Ce2Np2S7 in Imm2
functional: r2SCAN
volume: 22 Å³ per atom

Nb2Ru6B in Fm-3m
functional: r2SCAN
volume: 14 Å³ per atom

La9B3C6Br5 in Pmmn
functional: r2SCAN
volume: 22 Å³ per atom

cubic barium tin oxide
functional: r2SCAN
volume: 14 Å³ per atom
experiment: volume 13.87 Å³/atom (diffraction)